Simulation summary

PET-OMat-S (machine-learned potential) predicts that Hf3ZrIn2C2 (space group P-6m2) has a cell volume per atom of 18.0 Å3/atom.

TASK predicts that Al2SnSi3O11 (space group P1) has a calculated minimum direct band gap of 4.043 eV.

PET-OMat-S (machine-learned potential) gives orthorhombic UBC (space group Cmcm, orthorhombic) (biaxially strained by +2.4% in the (001) plane, cell otherwise fixed) a lowest optical phonon frequency at Γ (imaginary shown as negative) of 113.3 cm-1.

vdW-DF-C09 predicts that trigonal OsBaGeO6 (space group P312, trigonal) has a calculated band-gap energy of 0.00 eV.

HSE06 predicts that trigonal SnCaTeO6 (space group P312, trigonal) (+3% strain applied along the [1-100] axis) has a lattice parameter along the a axis of 5.376 Å, a lattice constant c of 5.005 Å, a density of 5.181 g/cm3, an average nearest-neighbor distance ⟨dNN⟩ of 1.994 Å, a shortest center-to-vertex distance in the Ca coordination polyhedron of 2.407 Å and a longest Ca–neighbour distance in the first coordination sphere of 2.453 Å.

r²SCAN+D3(BJ) predicts that triclinic C12H12N2Te2 (space group P-1, triclinic) (-1.2% strain applied along the [001] axis) (remark: doubtful) has a hole effective mass mh* harmonically averaged over directions of 1.305 m₀.

PBEsol gives Mg4ZrAg5 (space group P4/mmm) a spectral reflectance at 589 nm of 70.22 %, a refractive index at 589 nm of 1.743, a 589 nm extinction coefficient of 3.986, a refractive index at 193 nm of 0.825 and a 193 nm extinction coefficient of 1.400.

r²SCAN+SOC predicts that monoclinic C12H20CoN2O12 (space group C2/m, monoclinic) (under 2 GPa pressure) has a largest on-site spin moment of 2.739 Bohr magnetons and a magnitude of the largest atomic orbital magnetic moment of 0.070 Bohr magnetons.

PBEsol predicts that cubic TiSc3O (space group Pm-3m, cubic) (remark: not the ground state) has an elastic constant C44 of 68.76 GPa, a Hill-averaged Poisson ratio of 0.285, an aggregate compressional wave velocity VP of 6.388 km/s, a transverse sound velocity vt of the polycrystalline aggregate of 3.502 km/s and a Debye temperature ΘD from the average sound velocity of 451.6 K.

r²SCAN predicts that monoclinic Pd5Si2 (space group C2/c, monoclinic) has a shortest center-to-vertex distance in the Si coordination polyhedron of 2.364 Å and a longest Si–neighbour distance in the first coordination sphere of 2.705 Å.

PBEsol predicts that orthorhombic Al6PtRh5 (space group Cmmm, orthorhombic) (remark: without LO-TO splitting) has a highest-frequency Γ mode without LO–TO splitting of 399 cm-1.

AM05 gives orthorhombic CuUKS3 (space group Cmcm, orthorhombic) (+0.5% strain applied along the [001] axis) an electronic density of states near the Fermi level (within about 0.4 eV) of 1.015 states/eV per atom, a spin polarization ratio near the Fermi energy of 97.46 % and a largest on-site spin moment of 1.976 Bohr magnetons.

HSE06 gives rhombohedral ordered Sr0.5Ca0.5O (space group R-3m, rhombohedral) ((0001) in-plane biaxial strain of +2%) an effective mass of electrons of 0.53 m₀.

r²SCAN predicts that trigonal BAl3AsSb3 (space group P3m1, trigonal) has a cell volume per atom of 25.7 Å3/atom.

r²SCAN gives tetragonal Fr2AsOF5 (space group I4mm, tetragonal) a heat of formation of -2.52 eV/atom.

optB86b-vdW predicts that tetragonal NbTlNa2O4 (space group I-42m, tetragonal) (biaxially strained by +2% in the (110) plane, cell otherwise fixed) has a hole effective mass mh* harmonically averaged over directions of 3.388 m₀.

LDA gives tetragonal AuUSb2 (space group P4/nmm, tetragonal) (remark: not the ground state) an electronic density of states near the Fermi level (within about 0.2 eV) of 2.193 states/eV per atom, a spin polarization ratio near the Fermi energy of 76.14 % and a largest on-site spin moment of 1.965 Bohr magnetons.

PET-OMAD-S (machine-learned potential) gives monoclinic NbMo2VSe8 (space group P2/m, monoclinic) a lowest optical phonon frequency at Γ (imaginary shown as negative) of 81.61 cm-1.

HSE06 gives Sn5S2SeTe2 (space group C2/m) a calculated band-gap energy of 0.00 eV.

PBEsol+DMFT predicts that NiOF3 (space group C2/m) (-2.4% uniaxial strain along [010], other dimensions held) has a largest long-lived d-shell local moment in the paramagnetic state of 1.862 Bohr magnetons and an instantaneous d-shell moment (maximum over sites) of 1.896 Bohr magnetons.

MVS predicts that monoclinic W2S3 (space group P21/m, monoclinic) ((001) in-plane biaxial strain of +1%) has a calculated band-gap energy of 0.00 eV.

vdW-DF2 gives C4H12I6O4Ta2 (space group P-1) (on the lattice of C4H12Br6O4Ta2) a calculated band-gap energy of 1.31 eV.

non-SCC DFTB (tight binding) predicts that fluorite-type SiO2 (space group Fm-3m, cubic) has a cell volume per atom of 7.5 Å3/atom. As measured, SiO2 (P3121) has a volume of 12.56 Å³/atom (diffraction).

LDA gives monoclinic C14H10Br2 (space group P21/c, monoclinic) (under 1.5 GPa pressure) a calculated band-gap energy of 3.26 eV.

r²SCAN+D3(BJ) predicts that Ba2AuCuAs2 (space group P-6m2) has an electronic density of states near the Fermi level (within about 0.2 eV) of 0.082 states/eV per atom.

SCAN predicts that rhombohedral Fe3Y (space group R-3m, rhombohedral) has a calculated band-gap energy of 0.00 eV.

vdW-DF-cx predicts that monoclinic Sc6Si2BC (space group C2/m, monoclinic) (remark: doubtful: it includes the strain energy of another functional's geometry) has a heat of formation of -0.60 eV/atom.

PET-MAD-S 1.6 (machine-learned potential) gives orthorhombic ordered Si2.5Ge0.5C2 (space group Imm2, orthorhombic) (-2% strain applied along the [100] axis) a ΔE vs. the undeformed cell of 4.743 meV per atom and a σ (uniaxial, tension positive) of -6.412 GPa.

r²SCAN gives CuAg3Zn2Si2S8 (space group P1) (+1% uniaxial strain along [010]) an effective mass of electrons of 0.23 m₀.

AM05 predicts that rhombohedral Pb2TiLiO6 (space group R3, rhombohedral) (remark: doubtful: it includes the strain energy of another functional's geometry) has a heat of formation of -1.77 eV/atom.

PET-OMat-S (machine-learned potential) predicts that tetragonal ZnPd6Ta (space group P4/mmm, tetragonal) (under 6 GPa pressure) has a cell volume per atom of 14.8 Å3/atom.

r²SCAN predicts that SnSiTe3 (space group P-31m) (+1.5% biaxial strain in the (0001) plane) has an electronic density of states near the Fermi level (within about 0.2 eV) of 0.411 states/eV per atom.